Rb2SrSn2S4 (C2/m), +2% biaxial strain in the (001) plane
functional: HSE
lattice constant a: 18.21 Å
lattice constant b: 4.215 Å
lattice constant c: 8.358 Å
density: 3.605 g/cm³
mean distance to the nearest neighbour: 2.763 Å
shortest distance from S to its first shell of neighbours: 2.502 Å

Au4Si (I-42m)
functional: r²SCAN
lattice constant a: 5.707 Å
density: 15.03 g/cm³
mean distance to the nearest neighbour: 2.494 Å

HgGeSe (P3m1)
functional: r2SCAN+rVV10
lattice constant a: 3.903 Å
density: 7.795 g/cm³
mean distance to the nearest neighbour: 2.748 Å

YWN3 (C2/c), at 2.5 GPa
functional: HSE
lattice constant a: 10.88 Å
lattice constant b: 9.318 Å
lattice constant c: 6.167 Å
density: 7.146 g/cm³
mean distance to the nearest neighbour: 1.911 Å
shortest distance from W to its first shell of neighbours: 1.770 Å

ordered Ta0.5Nb0.5Ir3 (P-6m2)
functional: r²SCAN
lattice constant a: 5.550 Å
lattice constant c: 4.463 Å
density: 19.91 g/cm³
mean distance to the nearest neighbour: 2.739 Å

ZrTi6Sn4 (R-3m), -2% biaxial strain in the (0001) plane
functional: r²SCAN
lattice constant a: 5.591 Å
lattice constant c: 22.77 Å
density: 6.894 g/cm³
mean distance to the nearest neighbour: 2.794 Å
shortest distance from Ti to its first shell of neighbours: 2.738 Å
longest distance from Ti to its first shell of neighbours: 3.200 Å

BaCa2GaO4F (I4/mcm), -1% biaxial strain in the (001) plane
functional: HSE
lattice constant a: 6.591 Å
lattice constant c: 11.21 Å
density: 5.051 g/cm³
mean distance to the nearest neighbour: 2.130 Å
shortest distance from Ba to its first shell of neighbours: 2.802 Å
longest distance from Ba to its first shell of neighbours: 2.826 Å

C22H8NiO6S12 (P21/c)
functional: r2SCAN+D3(BJ)
lattice constant a: 8.609 Å
lattice constant b: 21.45 Å
lattice constant c: 7.484 Å
density: 1.960 g/cm³
mean distance to the nearest neighbour: 1.343 Å
β of the conventional cell: 95.77 °
experiment: a = 8.634, b = 21.586, c = 7.596 Å (X-ray diffraction, on the paper's own axes)